Within r²SCAN, ordered RhSn₀.₅Si₀.₅ [Pmmn, orthorhombic] is found to have a cell volume per atom of 16.5 Å^3/atom.

magnesium manganese sulfide (Mg₆MnS₈) [Fm3̄m, cubic] was studied in r²SCAN, where its cell volume per atom equals 18.3 Å^3/atom.

Within r²SCAN, cesium nickel chloride (Cs₂NiCl₅) [P4/mmm, tetragonal] is found to have a cell volume per atom of 32.5 Å^3/atom.

PdP3 [Im-3] was studied in r²SCAN, where its cell volume per atom equals 17.1 Å^3/atom.

verbeekite (palladium diselenide) was studied in r2SCAN+rVV10, where its cell volume per atom equals 20.4 Å^3/atom. Experimentally, PdSe2 (Pbca) has a volume of 21.20 Å³/atom (diffraction).

Within r²SCAN, the Sr-Mg-In compound Sr₅Mg₄In₄ [I4/m, tetragonal] is found to have a cell volume per atom of 32.3 Å^3/atom.

Nb13Pd3 [R-3m] was studied in r²SCAN, where its cell volume per atom equals 17.3 Å^3/atom.

Within r²SCAN, the Ca-Ni-In compound CaNi₄In₆ [P6̄m2, hexagonal] is found to have a cell volume per atom of 18.6 Å^3/atom.

Within r2SCAN+rVV10, ordered SnSe₀.₇₅S₀.₂₅ [Pmn2₁, orthorhombic] is found to have a cell volume per atom of 27.1 Å^3/atom.

HoScOs [P-62m] was studied in r²SCAN, where its cell volume per atom equals 21.1 Å^3/atom.

Within r2SCANh, B2 Ba1 S4 [Cc, monoclinic] is found to have a cell volume per atom of 21.6 Å^3/atom. In experiments on it, the volume is 20.99 Å³/atom (diffraction).

Within r²SCAN, the Y-Al compound YAl [Cmcm, orthorhombic] is found to have a cell volume per atom of 25.6 Å^3/atom.

Within r²SCAN, lanthanum nickel copper germanide (LaNiCuGe₂) [P4/nmm, tetragonal] is found to have a cell volume per atom of 17.5 Å^3/atom.

Within HSE, O8 Pb5 Te1 [P2₁/c, monoclinic] is found to have a cell volume per atom of 17.8 Å^3/atom.

Within r²SCAN, calcium iron silicide (CaFe₂Si₂) [I4/mmm, tetragonal] is found to have a cell volume per atom of 15.8 Å^3/atom.

Within r²SCAN, the Tb-Ir-Zn compound Tb₂IrZn [P2₁/m, monoclinic] is found to have a cell volume per atom of 22.2 Å^3/atom.

Within r²SCAN, In5P3Te3 [Pc] is found to have a cell volume per atom of 30.4 Å^3/atom.

the Y-Ni-Zn-Al compound YNi₃ZnAl [P6̄2m, hexagonal] was studied in r²SCAN, where its cell volume per atom equals 14.6 Å^3/atom.

Na5 O5 Sb1 [C2, monoclinic] was studied in r²SCAN, where its cell volume per atom equals 13.1 Å^3/atom.

Within r²SCAN, Ge3 Sb1 V12 [Pmmm, orthorhombic] is found to have a cell volume per atom of 13.7 Å^3/atom.

Within r2SCANh, Se2 Te1 Zn3 [Cc, monoclinic] is found to have a cell volume per atom of 24.6 Å^3/atom.

the Sc-Ni-Au compound Sc₃Ni₈Au [R3m, rhombohedral] was studied in r²SCAN, where its cell volume per atom equals 13.2 Å^3/atom.

Within r²SCAN, Rh2O3(II)-type alumina is found to have a cell volume per atom of 8.3 Å^3/atom. When Al2O3 (R-3c) is measured, the volume is 8.48 Å³/atom (diffraction).

gold(III) oxide (Au₂O₃) [Fdd2, orthorhombic] (spin polarisation off) was studied in r2SCAN0, where its cell volume per atom equals 12.9 Å^3/atom. Experiment gives Au2O3 (Fdd2) a volume of 12.95 Å³/atom (diffraction).